Volume: calculated and measured

C5H11NO5S (P-1). Calculations give 8.4 Å³/atom with r2SCAN+rVV10. In the lab it is 8.80 Å³/atom (115 K, diffraction).

ErCu4Cd (F-43m). Calculations give 15.53 Å³/atom with PBE and 14.96 Å³/atom with r2SCAN. Experiment gives 15.40 Å³/atom (diffraction).

Lu4Ru7Ge6 (Im-3m). Calculations give 16.78 Å³/atom with PBE and 16.45 Å³/atom with r2SCAN. In the lab it is 16.45 Å³/atom (diffraction).

Co2Al5 (P63/mmc). Calculations give 13.44 Å³/atom with EAM (force field), 13.48 Å³/atom with r2SCAN, 13.82 Å³/atom with PBE, 13.38 Å³/atom with HSE06, 13.66 Å³/atom with optB86b-vdW, 13.1 Å³/atom with LDA, 13.43 Å³/atom with OFR2 and 13.36 Å³/atom with PBE0. In the lab it is 13.67 Å³/atom (diffraction).